| Formula | Symmetry | Case | Functional | Remark | Result | measured |
|---|---|---|---|---|---|---|
| brookite (TiO₂) | - | - | GGA-PBEsol | - | cell volume per atom 10.7 Å^3/atom | volume = 10.72 Å³/atom (diffraction) |
| N3 Ta2 Zr1 | C2/m, monoclinic | +0.75% uniaxial strain along [001] | GGA-PBE | - | DOS within ~0.4 eV of E_F 0.393 states/eV per atom; strain-induced change in total energy 0.660 meV/atom; σ_uniaxial (tensile > 0) 2.550 GPa | - |
| NbMoO4 | C2/m | +1.2% biaxial strain in the (010) plane | r²SCAN | - | cell parameter a 9.432 angstrom; lattice parameter b 3.991 angstrom; unit-cell edge length c 8.105 angstrom; ρ 6.000 g/cm³; mean nearest-neighbour distance 1.983 angstrom; minimum first-shell coordination distance d_min of Nb 1.948 angstrom | - |
| Cl2 Mn1 Na4 Te2 | I4/mmm, tetragonal | - | SevenNet-l3i5 (machine-learned potential) | not the ground state | Voigt–Reuss–Hill shear modulus 9.86 GPa; Young's modulus (Voigt–Reuss–Hill average) 25.02 GPa; single-crystal elastic constant C11 50.23 GPa; single-crystal elastic constant C12 22.05 GPa; single-crystal elastic constant C13 8.95 GPa; single-crystal elastic constant C33 15.65 GPa | - |
| Na2ZnMnO4 | P-6m2 | - | SevenNet-l3i5 (machine-learned potential) | - | bulk modulus 60 GPa | - |
| Mo1 S6 Te2 W3 | Pm, monoclinic | +1.5% biaxial strain in the (001) plane, other dimensions held | PET-OMAD-S+D3(BJ) (machine-learned potential) | - | strain-induced change in total energy 6.593 meV/atom; average of the two in-plane principal stresses (tension taken as positive) 3.729 GPa | - |
| ordered Ga₂Se₀.₅Te₂.₅ | Cm, monoclinic | - | rVV10 | - | cell volume per atom 28.8 Å^3/atom | - |
| Cd1 O4 Pb3 | - | two-dimensional structure | GGA-PBEsol | doubtful | m_h* (harmonic average over directions) 2.525 m_0 | - |